Computed values

rutile GeO2 (P42/mnm), +4.5% shear strain between [001] and [110] | HSE12s (remark: without LO-TO splitting) | highest Γ-point phonon frequency 901 cm^-1; vs expt.: unstrained GeO2 (rutile, P42/mnm): highest zone-centre phonon 870 cm⁻¹ (B2g Raman)
GeSiC (#156), under uniaxial strain of -3% in the [0001] direction, other dimensions fixed | r²SCAN (remark: without LO-TO splitting) | highest Γ-point phonon frequency 789 cm^-1
MgPtCuGa (#216) | PBEsol (remark: without LO-TO splitting) | highest Γ-point phonon frequency 298 cm^-1
InBr2 (#12) | PBEsol+D4 (remark: without LO-TO splitting) | highest Γ-point phonon frequency 240 cm^-1
Ca8N2Sb2TeSe (Amm2) | MACE-MPA-0 (machine-learned potential) (remark: without LO-TO splitting) | highest Γ-point phonon frequency 417 cm^-1
CaCd2Zn2Se5 (R3m) | PET-OMAD-S (machine-learned potential) (remark: without LO-TO splitting) | highest Γ-point phonon frequency 268 cm^-1
Rb2CaThS4 (#10) | MACE-MPA-0 (machine-learned potential) (remark: without LO-TO splitting) | highest Γ-point phonon frequency 276 cm^-1
WC-type MoP, -3% equibiaxial strain in (11-20) | HSE03 (remark: without LO-TO splitting) | highest Γ-point phonon frequency 450 cm^-1; vs expt.: unstrained MoP (P-6m2): highest zone-centre phonon 409 cm⁻¹ (single crystal, Raman at room temperature)
Na3LuO3 (#221) | PET-OMAD-S (machine-learned potential) (remark: without LO-TO splitting) | highest Γ-point phonon frequency 380 cm^-1
LuCo2Ge2 (#139), +3% uniaxial strain parallel to [001] | HSE06 (remark: without LO-TO splitting) | highest Γ-point phonon frequency 324 cm^-1
Cs5AgCl4 (I4/mmm) | HSE06 (remark: without LO-TO splitting) | highest Γ-point phonon frequency 131 cm^-1
Cd2AgGaTe4 (#121), same cell size and shape as Mg2AgGaTe4 | r²SCAN (remark: without LO-TO splitting) | highest Γ-point phonon frequency 199 cm^-1
HfTiVN3 (#156), +1.6% equibiaxial strain in (0001) | r²SCAN (remark: without LO-TO splitting) | highest Γ-point phonon frequency 564 cm^-1
RbKAuAs (#11), same cell size and shape as RbKAgAs | PBEsol (remark: without LO-TO splitting) | highest Γ-point phonon frequency 208 cm^-1
SnPbGe4S2Te4 (Cm), +1.5% biaxial strain in the (001) plane | PET-OMAD-S (machine-learned potential) (remark: without LO-TO splitting) | highest Γ-point phonon frequency 196 cm^-1
KLaTe2 (#160) | r²SCAN (remark: without LO-TO splitting) | highest Γ-point phonon frequency 152 cm^-1